Computed values

| Formula | Space group | Theory | Cell volume per atom [Å3/atom] | experiment |
|---|---|---|---|---|
| NaSrAlH6 | F-43m, #216 | r2SCANh | 11.2 | - |
| KLi2Sb | Pmmn | DFT-PBE | 28.0 | - |
| KBa3MgSb3 | Pm | DFT-HSE06 | 40.3 | - |
| Zr2Ag | I4/mmm, #139 | DFT-PBE | 21.5 | volume = 21.08 Å³/atom (diffraction) |
| Hf6CoGa2 | P-62m | DFT-r2SCAN | 19.1 | - |
| BaCuGa3N4 | Cm, #8 | DFT-r2SCAN | 12.9 | - |
| Na3Co2SiO6 | C2/m, #12 | DFT-r2SCAN | 9.3 | - |
| MnIrF6 | R-3, #148 | DFT-r2SCAN | 12.5 | - |
| CaMnO2Cl | Cmcm | r2SCAN+U | 16.8 | - |
| InRh2I7 | Fdd2, #43 | r2SCAN+rVV10 | 32.2 | - |
| BaFeF4 | Cmc21, #36 | r2SCAN+U | 15.2 | volume = 15.33 Å³/atom (diffraction) |
| Th2Sb | I4/mmm, #139 | DFT-r2SCAN | 30.7 | - |